{"compound": "orthorhombic Y₆Fe₂In", "space_group": "Immm, No. 71", "method": "r²SCAN", "mean atomic volume [A^3/atom]": 26.5}
{"compound": "tetragonal Zr₂FePdCu₂In₂", "space_group": "P4̄m2, No. 115", "method": "r²SCAN", "mean atomic volume [A^3/atom]": 16.7}
{"compound": "tetragonal BaPtAuAs₂", "space_group": "P4/nmm, No. 129", "method": "r²SCAN", "mean atomic volume [A^3/atom]": 21.9}
{"compound": "monoclinic CsAgCl₄", "space_group": "C2/c, No. 15", "method": "r2SCAN+rVV10", "mean atomic volume [A^3/atom]": 29.2}
{"compound": "dolomite-type BaTi(BO₃)₂", "space_group": "R3̄, No. 148", "method": "r²SCAN", "mean atomic volume [A^3/atom]": 12.0, "lab value": "volume = 11.92 Å³/atom (diffraction)"}
{"compound": "tetragonal ScV₂Al₄", "space_group": "I4/mmm, No. 139", "method": "r²SCAN", "mean atomic volume [A^3/atom]": 16.2}
{"compound": "monoclinic YSc₆Zr₃", "space_group": "P2₁/m, No. 11", "method": "r²SCAN", "mean atomic volume [A^3/atom]": 25.3}
{"compound": "tetragonal CaSc₄Au₅", "space_group": "P4/mmm, No. 123", "method": "r²SCAN", "mean atomic volume [A^3/atom]": 20.1}
{"compound": "monoclinic Li₂YBiTe₄", "space_group": "P2/m, No. 10", "method": "r2SCAN+rVV10", "mean atomic volume [A^3/atom]": 28.9}
{"compound": "CuScHfSe4", "space_group": "Imma", "method": "r²SCAN", "mean atomic volume [A^3/atom]": 23.1}
{"compound": "monoclinic Ag₅Au₅Zn₂", "space_group": "C2/m, No. 12", "method": "r²SCAN", "mean atomic volume [A^3/atom]": 16.9}
{"compound": "cubic TaPtGa", "space_group": "F4̄3m, No. 216", "method": "r²SCAN", "mean atomic volume [A^3/atom]": 18.2}
{"compound": "orthorhombic Nb₁₄PtSn", "space_group": "Cmmm, No. 65", "method": "r²SCAN", "mean atomic volume [A^3/atom]": 18.0}
{"compound": "Mg3Ga4Al7", "space_group": "C2/m", "method": "r²SCAN", "mean atomic volume [A^3/atom]": 18.2}
{"compound": "TiPd2Pt", "space_group": "Cmcm", "method": "r²SCAN", "mean atomic volume [A^3/atom]": 14.9}
{"compound": "orthorhombic KZnPuSe₃", "space_group": "Cmcm, No. 63", "method": "r2SCAN+rVV10", "mean atomic volume [A^3/atom]": 27.8}
{"compound": "triclinic CH₅PO₃N₂", "space_group": "P1̄, No. 2", "method": "r2SCAN+rVV10", "mean atomic volume [A^3/atom]": 8.6, "lab value": "volume = 9.35 Å³/atom (296 K, diffraction)"}
{"compound": "Ra2CdO2Cl2", "space_group": "C2/m", "method": "r2SCAN+rVV10", "mean atomic volume [A^3/atom]": 25.2}
{"compound": "monoclinic BaB₄O₆F₂", "space_group": "Cc, No. 9", "method": "r²SCAN", "mean atomic volume [A^3/atom]": 14.8}
{"compound": "tetragonal La₃Cu₂Zn", "space_group": "P4/mmm, No. 123", "method": "r²SCAN", "mean atomic volume [A^3/atom]": 25.0}
{"compound": "monoclinic NbVAu", "space_group": "Cm, No. 8", "method": "r²SCAN", "mean atomic volume [A^3/atom]": 16.3}
{"compound": "monoclinic MgPd₂Pt₄", "space_group": "C2/m, No. 12", "method": "r²SCAN", "mean atomic volume [A^3/atom]": 15.2}
{"compound": "tetragonal KNi₂S₂", "space_group": "I4/mmm, No. 139", "method": "r²SCAN", "mean atomic volume [A^3/atom]": 18.1, "lab value": "volume = 18.44 Å³/atom (diffraction)"}
{"compound": "orthorhombic Ba₂ThO₄", "space_group": "Pbam, No. 55", "method": "r²SCAN", "mean atomic volume [A^3/atom]": 19.3}